Computed values

[r²SCAN] Mg2MnIr5B2 in P4/mbm: E_f = -0.5 eV atom⁻¹
[r²SCAN] Li3Nb4VO12 in P1: E_f = -2.7 eV atom⁻¹
[r²SCAN] ErPdTl in P-62m, No. 189: E_f = -0.7 eV atom⁻¹
[r²SCAN] SrCa2O3 in P-3m1: E_f = -3.1 eV atom⁻¹
[r²SCAN] NiRh2 in I4/mmm, No. 139: E_f = 0.1 eV atom⁻¹
[r2SCANh] Mg16Sn16BiP31 in C2: E_f = -0.4 eV atom⁻¹
[r2SCAN+rVV10] K4GeSe4 in P2_1, No. 4: E_f = -1.1 eV atom⁻¹
[r²SCAN] Zr2Ga3 in Fdd2, No. 43: E_f = -0.7 eV atom⁻¹
[r²SCAN] L12 ZrAl3 in Pm-3m, No. 221: E_f = -0.5 eV atom⁻¹ [experimental value: ZrAl3 (I4/mmm): formation enthalpy -196 kJ/mol (Knudsen effusion)]
[r²SCAN] SrCu3Ru4O12 in Im-3, No. 204: E_f = -1.3 eV atom⁻¹
[HSEsol] Ag8In8OTe7Se8 in C2, No. 5: E_f = -0.5 eV atom⁻¹
[r²SCAN] Bi8CoSi7O28 in P1, No. 1: E_f = -2.1 eV atom⁻¹
[r²SCAN] Be7TlSn8As16 in I-4: E_f = -0.2 eV atom⁻¹
[r²SCAN] Mg32Pt16AlSn15 in Fmm2: E_f = -0.6 eV atom⁻¹
[r2SCAN+rVV10] La4AuCl3 in R-3m, No. 166: E_f = -1.6 eV atom⁻¹
[r²SCAN] ScTiN2 in C2/m, no spin: E_f = -2.1 eV atom⁻¹